[DFT-r2SCAN] Sn3WO6 (space group P1, no. 1): volume = 22.0 Å³/atom
[DFT-r2SCAN] Ni6Al2B (space group Fm-3m, no. 225): volume = 10.6 Å³/atom
[r2SCAN+rVV10] Ba8Bi4O3 (space group C2, no. 5): volume = 36.9 Å³/atom
[r2SCAN+rVV10] WC-type ZrTe: volume = 24.1 Å³/atom [measured: volume = 23.68 Å³/atom (diffraction)]
[r2SCAN+rVV10] TlCuPSe3 (space group P2_1/c, no. 14): volume = 24.6 Å³/atom [measured: volume = 24.70 Å³/atom (175 K, diffraction)]
[r2SCAN+rVV10] Ag7Te3S (space group R3m, no. 160): volume = 23.3 Å³/atom
[DFT-r2SCAN] Ti2VC3 (space group Immm, no. 71): volume = 9.7 Å³/atom
[r2SCAN+rVV10] Ba2PrInSe5 (space group Cmc2_1, no. 36): volume = 30.6 Å³/atom
[DFT-r2SCAN] LuSi2 (space group Cmcm): volume = 18.6 Å³/atom [measured: LuSi2 (P6/mmm): volume = 16.31 Å³/atom (diffraction)]
[DFT-r2SCAN] Nd3GdAl4O12 (space group Pm, no. 6): volume = 10.6 Å³/atom
[DFT-r2SCAN] La2C (space group R-3m, no. 166): volume = 28.2 Å³/atom
[r2SCAN+U] MnInTeO6 (space group Pc): volume = 11.6 Å³/atom